We ran GGA-PBEsol on Nb2TiSiC4 (P3m1) (+1.5% shear strain between [1-100] and [0001]) (remark: without LO-TO splitting) and found that its highest-frequency Γ mode without LO–TO splitting is 704 cm⁻¹.
We ran GGA-PBEsol on Co3Ga2Ge (Cmmm) (+2.4% shear strain between [100] and [001]) (remark: without LO-TO splitting) and found that its highest-frequency Γ mode without LO–TO splitting is 270 cm⁻¹.
We ran GGA-PBEsol on AgSc2In (No. 123) (with the lattice vectors of MgSc2In) (remark: without LO-TO splitting) and found that its highest-frequency Γ mode without LO–TO splitting is 217 cm⁻¹.
We ran r²SCAN on inverse perovskite Sr3SnO (+2.4% biaxial (001) strain at constant perpendicular cell length) (remark: without LO-TO splitting) and found that its highest-frequency Γ mode without LO–TO splitting is 250 cm⁻¹.
When GeSi11 (No. 156) is calculated with PET-MAD-S 1.6 (machine-learned potential) (remark: without LO-TO splitting), the highest-frequency Γ mode without LO–TO splitting is 503 cm⁻¹.
When cubic antiperovskite Ca3GeO is calculated with LDA (remark: without LO-TO splitting), the highest-frequency Γ mode without LO–TO splitting is 370 cm⁻¹.
Experimentally, CS2 (Cmce) has a highest zone-centre phonon of 1530 cm⁻¹ (ATR infrared). We ran rVV10 on CS2 (R-3c) (remark: without LO-TO splitting) and found that its highest-frequency Γ mode without LO–TO splitting is 1518 cm⁻¹.
As measured, BaSi2 (orthorhombic, Pnma) has a highest zone-centre phonon of 486 cm⁻¹ (film, Raman microscopy). When trigonal BaSi2 (+2.4% axial strain along [0001] at fixed cross-section) is calculated with GGA-PBEsol (remark: without LO-TO splitting), the highest-frequency Γ mode without LO–TO splitting is 407 cm⁻¹.
When VF5 (No. 9) (P = 2 GPa) is calculated with rVV10 (remark: without LO-TO splitting), the highest-frequency Γ mode without LO–TO splitting is 799 cm⁻¹.
When GaB4As3PSb (P1) (-2.4% uniaxial strain along [100]) is calculated with r²SCAN (remark: without LO-TO splitting), the highest-frequency Γ mode without LO–TO splitting is 703 cm⁻¹.
We ran Stillinger-Weber (force field) on Cd3Zn4Se7 (No. 160) (remark: without LO-TO splitting) and found that its highest-frequency Γ mode without LO–TO splitting is 323 cm⁻¹.
We ran r²SCAN on CdAuSn (No. 216) (with the lattice vectors of AgAuSn) (remark: without LO-TO splitting) and found that its highest-frequency Γ mode without LO–TO splitting is 136 cm⁻¹.